Calculated properties

According to DFT (r2SCAN), rhombohedral Na2TlInF6 (space group R3) has a theoretical lowest direct bandgap of 4.69 eV and a theoretical band gap in the presence of spin-orbit coupling of 4.34 eV.
At the GW (G₀W₀@r2SCAN) level, RbNdO2 (space group R-3m) (remark: 4f levels left out) shows a theoretical lowest direct bandgap of 5.67 eV, a quasiparticle renormalization factor Z at the VBM of 0.76 and a QP weight at the CBM of 0.85.
According to hybrid DFT (HSE06), tetragonal Bi2InO4Br (space group P4/mmm) has a theoretical lowest direct bandgap of 3.08 eV, a theoretical band gap in the presence of spin-orbit coupling of 2.25 eV and a theoretical lowest direct bandgap including spin-orbit interaction of 2.83 eV.
At the hybrid DFT (HSE06) level, RbPrS2 (space group R-3m) (remark: 4f levels left out) shows a theoretical lowest direct bandgap of 3.58 eV.
According to hybrid DFT (HSE06), monoclinic Na2Sr3US6 (space group C2/m) has a theoretical lowest direct bandgap of 2.89 eV.
According to hybrid DFT (HSE06), Cs2SrEuSb2 (space group P-4m2) has a theoretical lowest direct bandgap of 1.92 eV and a theoretical band gap in the presence of spin-orbit coupling of 1.63 eV.
At the hybrid DFT (HSE06) level, rhombohedral ordered GeTe0.5Se0.5 (space group R3m) shows a theoretical lowest direct bandgap of 1.43 eV, a theoretical band gap in the presence of spin-orbit coupling of 0.29 eV and a theoretical lowest direct bandgap including spin-orbit interaction of 1.34 eV.
According to hybrid DFT (HSE06), tetragonal Li2EuSiO4 (space group I-42m) has a theoretical lowest direct bandgap of 3.14 eV.
At the hybrid DFT (HSE06) level, tetragonal CsRbPbCl4 (space group I4mm) shows a theoretical lowest direct bandgap of 3.35 eV, a theoretical band gap in the presence of spin-orbit coupling of 2.42 eV and a theoretical lowest direct bandgap including spin-orbit interaction of 2.42 eV.
At the hybrid DFT (HSE06) level, tetragonal CsMn4As3 (space group P4/mmm) shows a theoretical lowest direct bandgap of 1.21 eV.
According to hybrid DFT (HSE06), rhombohedral La7BBr12 (space group R-3) has a theoretical lowest direct bandgap of 0.44 eV.
At the hybrid DFT (HSE06) level, tetragonal K4IO5 (space group I4) shows a theoretical lowest direct bandgap of 1.91 eV and a theoretical band gap in the presence of spin-orbit coupling of 1.77 eV.
At the hybrid DFT (HSE06) level, tetragonal NiCr2PaO8 (space group I-4m2) shows a theoretical lowest direct bandgap of 1.89 eV and a theoretical band gap in the presence of spin-orbit coupling of 1.88 eV.
According to r2SCAN+rVV10, orthorhombic ordered Na0.75Li0.25Br (space group Cmmm) has a theoretical lowest direct bandgap of 5.12 eV.
According to hybrid DFT (HSE06), rhombohedral Tl2NpW3O12 (space group R-3m) has a theoretical lowest direct bandgap of 2.48 eV.
At the hybrid DFT (HSE06) level, rhombohedral platinum(II) bromide (PtBr2) (space group R-3m) shows a theoretical lowest direct bandgap of 2.66 eV, a theoretical band gap in the presence of spin-orbit coupling of 2.43 eV and a theoretical lowest direct bandgap including spin-orbit interaction of 2.43 eV.
At the hybrid DFT (HSE06) level, Cs3U2SCl10 (space group I4/mmm) shows a theoretical lowest direct bandgap of 1.14 eV.
According to hybrid DFT (HSE06), triclinic CaB4O6F2 (space group P-1) has a theoretical lowest direct bandgap of 7.80 eV and a theoretical band gap in the presence of spin-orbit coupling of 7.73 eV.
At the hybrid DFT (HSE06) level, tetragonal MgCdZn2Se4 (space group I-42m) shows a theoretical lowest direct bandgap of 2.44 eV, a theoretical band gap in the presence of spin-orbit coupling of 2.30 eV and a theoretical lowest direct bandgap including spin-orbit interaction of 2.30 eV.
According to hybrid DFT (HSE06), monoclinic Eu4AmO(BO3)3 (space group Cm) has a theoretical lowest direct bandgap of 0.47 eV.
When CuIn5S8 (alloy, Fd-3m) is measured, the smallest direct gap is 1.62 eV (300 K, photoresponse edge of a surface barrier) and the band gap is 1.28 eV (300 K, photoresponse edge of a surface barrier). At the hybrid DFT (HSE06) level, cubic spinel CuIn5S8 shows a theoretical lowest direct bandgap of 1.17 eV and a theoretical band gap in the presence of spin-orbit coupling of 1.08 eV.
At the hybrid DFT (HSE06) level, Rb2GeO2S (space group P-1) shows a theoretical lowest direct bandgap of 4.20 eV and a theoretical band gap in the presence of spin-orbit coupling of 4.18 eV.
According to r2SCAN+rVV10, monoclinic K2Cu2HgBr6 (space group C2/m) has a theoretical lowest direct bandgap of 0.39 eV and a theoretical band gap in the presence of spin-orbit coupling of 0.39 eV.
According to hybrid DFT (HSE06), Sc(NH3)(NH2)F2 (space group P21/c) has a theoretical lowest direct bandgap of 6.88 eV and a theoretical band gap in the presence of spin-orbit coupling of 6.84 eV.